First-principles data

Formula	Symmetry	System	Theory	Remark	Result	experimental value
bcc Pd	-	-	PW91	-	cell volume per atom 15 Å^3/atom	Pd (Fm-3m): volume = 14.71 Å³/atom (diffraction)
InAlPAs	R3m	+2% biaxial strain in the (0001) plane	GFN1-xTB (tight binding)	-	lowest zone-centre optic mode frequency (negative when imaginary) 21.85 1/cm	-
SrBaZr₂O₆	Pmm2	-	DFT (PBEsol)	-	cell volume per atom 14 Å^3/atom	-
FeBi₂Se₄	-	atomically thin sheet, +3% biaxial strain in its plane	revPBE	-	net magnetic moment μ 0.6 μB/atom	-
Mo₂Fe	Fmmm	-	EAM (force field)	-	cell volume per atom 14 Å^3/atom	-
Ba₂TiRuO₆	Amm2	-	WC	doubtful	net magnetic moment μ 0.1 μB/atom	-
TaNBr	P3̄m1	-	PBE+D3(BJ)	-	electronic density of states near the Fermi level (within about 0.4 eV) 0.523 states/eV per atom	-
InGaSb₂	P3m1	-	DFT-LDA	-	cell volume per atom 30 Å^3/atom	-
LiIn	Fd3̄m	-	r2SCAN meta-GGA	-	enthalpy of formation -0.4 eV/atom	-
BiSbS₃	-	atomically thin sheet	DFT (PBEsol)	doubtful	E_vac − E_CBM 5.3 eV	-
CaZrO₂Se	Amm2	-	DFT (PBE)	-	crystallographic density D_x 4.286 g/cm3; average nearest-neighbor distance 2.371 angstrom; unit cell dimension a 5.513 angstrom; cell parameter along the b axis 5.835 angstrom; unit-cell parameter c 5.835 angstrom; average distance from the Zr site to its 2 nearest neighbors 2.062 angstrom	-
PbSi₆C₄Ge₃	R3m	-	DFT (PBE)	-	cell volume per atom 15 Å^3/atom	-
Ag₂CuIn	Pmn2₁	-	DFT (PBEsol)	-	enthalpy of formation 0.0 eV/atom	-
PbSi3C2Ge2	Cmm2	-2% uniaxial strain along [001]	r2SCAN meta-GGA	-	longest Pb–X distance (X = first-shell neighbor) 2.671 angstrom; mean ε_trans 0.568 %	-
Fe₂PtNi	Cmmm	+3% biaxial strain in the (010) plane	DFT (PBEsol)	doubtful	strain energy 20.76 meV atom⁻¹	-
Sc₂PbTiO₆	P4/mmm	on the lattice of Sc2PbHfO6	DFT (PBE)	-	average nearest-neighbor distance 2.148 angstrom; average distance from the Ti site to its 12 nearest neighbors 2.614 angstrom	-
Pb4SnS2Te3	C2/m	-0.5% biaxial strain in the (001) plane	HSE06 hybrid DFT	-	calculated energy band gap 0.4 eV	-
CoFe₃B₄	Pm	-3.6% biaxial strain in the (010) plane	DFT (PBEsol)	-	electronic density of states near the Fermi level (within about 0.2 eV) 0.778 states/eV per atom; spin polarisation in the vicinity of the Fermi level -74.16 %; maximum spin magnetic moment on a single atom 0.991 μB	-
rock-salt HfN	Fm-3m	-3% biaxial strain in the (001) plane	MACE-MPA-0 (machine-learned potential)	-	strain energy 42.23 meV atom⁻¹; mean in-plane stress σ_∥ (positive = tensile) -21.16 GPa	-
TaNbS₈	P422	-	DFT (PBEsol)	-	crystallographic density D_x 4.841 g/cm3; average nearest-neighbor distance 2.251 angstrom; unit cell dimension a 5.465 angstrom; unit-cell parameter c 6.089 angstrom; average distance from the S site to its 5 nearest neighbors 2.601 angstrom	-
ZrSnSe₄	P3̄m1	-	DFT (PBE)	doubtful: it includes the strain energy of another functional's geometry	enthalpy of formation -0.8 eV/atom	-
HfIrGe₂Si₂	C2	at 5 GPa	PET-OMat-S (machine-learned potential)	-	cell volume per atom 15 Å^3/atom	-
TiNb₃Co₈	P4̄m2	-	DFT (PBEsol)	-	cell volume per atom 12 Å^3/atom	-
alpha-Si₃N₄	-	-0.5% uniaxial strain along [0001]	GFN1-xTB (tight binding)	doubtful	reciprocal of the direction-averaged inverse hole effective mass 2.493 m_e	-
Sn₇C	P4̄3m	-4.5% biaxial strain in the (001) plane	DFT (PBE)	-	electronic density of states near the Fermi level (within about 0.2 eV) 0.355 states/eV per atom; strain energy 18.69 meV atom⁻¹; mean in-plane stress σ_∥ (positive = tensile) -2.243 GPa	-
Pb2ZnSeTe2	P3m1	-	DFT-LDA	-	enthalpy of formation -0.3 eV/atom	-
Ba2SnTiO6	Amm2	-	PET-OMat-S (machine-learned potential)	-	cell volume per atom 14 Å^3/atom	-
Sn₂GeSi	Pmm2	-2.25% uniaxial strain along [100]	GFN1-xTB (tight binding)	-	strain energy 2.726 meV atom⁻¹; longitudinal stress in uniaxial tension (+) or compression (−) -1.190 GPa	-
ZrTiSi2	Pmn21	-	DFT (PBEsol)	-	unit cell dimension a 3.702 angstrom; cell parameter along the b axis 6.696 angstrom; unit-cell parameter c 5.140 angstrom; crystallographic density D_x 5.090 g/cm3; average nearest-neighbor distance 2.526 angstrom; shortest Zr–X distance (X in the first shell) 2.680 angstrom	-
SnBiSbS₄	-	atomically thin sheet	DFT (PBEsol)	doubtful	ionisation energy 5.8 eV	-
MgCu3S2Se2	P3m1	-	DFT (PBEsol)	doubtful: it includes the strain energy of another functional's geometry	enthalpy of formation -0.3 eV/atom	-
SrAl2HfO6	R32	-	SevenNet-0 (machine-learned potential)	-	enthalpy of formation -3.0 eV/atom	-